Formula & Space group & Case & Method & Remark & Result & measured \\
\hline
Zn2STe & P-4m2 & (110)-plane biaxial strain: -1.5% & rev-vdW-DF2 & without LO-TO splitting & highest-frequency Γ mode without LO–TO splitting 259 cm⁻¹ & - \\
MoFe2Al & I4/mmm & - & PBE & - & cell parameter a 4.204 Å; length of lattice vector c 5.767 Å; density ρ 7.644 g/cc; mean NN distance 2.549 Å & - \\
InAlN2 & Cm & - & PBE & - & ΔHf -0.5 eV atom⁻¹ & - \\
Sn3N4 & P31c & - & PBEsol & doubtful & harmonic mean of the directional hole effective masses 1.443 m_e & - \\
Cs2MoNaF6 & Fm-3m & (111) plane strained biaxially by +2.4%, remaining dimensions unchanged & optB86b-vdW & - & net magnetization 0.3 μB per atom & - \\
ZrSi2N4 & Cc & - & PET-OMAD-S (machine-learned potential) & - & ΔHf -1.2 eV atom⁻¹ & - \\
α-MgCl2 & - & (0001)-plane biaxial strain: +2% & PBE+D3(BJ) & - & strain component in the direction normal to (0001) -1.305 % & - \\
SrSnO2 & P4mm & - & TASK & - & electron band mass 0.60 m_e & - \\
CdZnS2 & P3m1 & uniaxial strain ε = -2.4% along [1-100] & PBEsol & - & mean ε_trans 0.786 % & - \\
wurtzite GaSb & P63mc & uniaxially strained by +2.4% along [11-20], zero transverse strain & r²SCAN & without LO-TO splitting & highest-frequency Γ mode without LO–TO splitting 221 cm⁻¹ & GaSb (F-43m): highest zone-centre phonon 226 cm⁻¹ (by Raman scattering, on a bulk sample) \\
LaYO3 & P3m1 & (11-20)-plane biaxial strain: -1.2% & PBE & - & cell parameter a 3.790 Å; length of lattice vector c 5.975 Å; density ρ 6.089 g/cc; mean NN distance 2.323 Å; minimum first-shell coordination distance d_min of Y 2.220 Å; d_max from Y to its first coordination shell 2.245 Å & - \\
LaIrGe & I41md & - & PBEsol & - & incompressibility 117 GPa & - \\
monoclinic NaOH & P21/m & -1% biaxial strain in the (001) plane & PBEsol & - & cell parameter a 3.373 Å; unit-cell edge length b 3.336 Å; length of lattice vector c 5.684 Å; density ρ 2.170 g/cc; mean NN distance 1.422 Å; minimum first-shell coordination distance d_min of H 0.977 Å & unstrained NaOH (Cmcm): density 2.03 g/cm³ \\
In2GaAlN4 & I-4 & - & MACE-MPA-0 (machine-learned potential) & - & volume per atom 13 Å^3/atom & - \\
MgZnSe2 & R3m & (0001)-plane biaxial strain: -0.75% & PET-MAD-S 1.6 (machine-learned potential) & - & volume per atom 24 Å^3/atom & - \\
WMoO6 & Fm-3m & +3% biaxial strain in the (001) plane, other dimensions held & PW91 & - & E(ε) − E(0) 39.75 meV/atom; mean in-plane normal stress in the tension-positive convention 14.77 GPa & - \\
AgCrSe2 & R-3m & - & revPBE & - & calculated bandgap energy 0.0 eV & AgCrSe2 (ordered layered phase, R3m): band gap 0.5 eV (single crystal, optical conductivity from reflectivity) \\
WGe2 & I4/mmm & - & PBE+D3(BJ) & - & average DOS within approximately ±0.2 eV of the Fermi level 0.280 states/eV per atom; Fermi-surface average of vF 4.675 10⁵ m/s & - \\
GaAlN2 & Cm & - & PBE & - & calculated bandgap energy 2.7 eV & - \\
Co3Pt2Pd & P4/mmm & - & SevenNet-l3i5 (machine-learned potential) & - & volume per atom 14 Å^3/atom & - \\
TiTa2NbN4 & P2/m & pressure: 6 GPa & PET-OMAD-S (machine-learned potential) & - & volume per atom 10 Å^3/atom & - \\
NiCO3 & R-3c & FM ordering & r²SCAN & - & net magnetization 0.4 μB per atom & - \\
Pb3SnTi2O9 & Pmm2 & - & PBEsol & doubtful & harmonic mean of the directional hole effective masses 0.540 m_e & - \\
zinc-blende SiGe & - & - & rVV10 & doubtful: it includes the strain energy of another functional's geometry & ΔHf 0.0 eV atom⁻¹ & - \\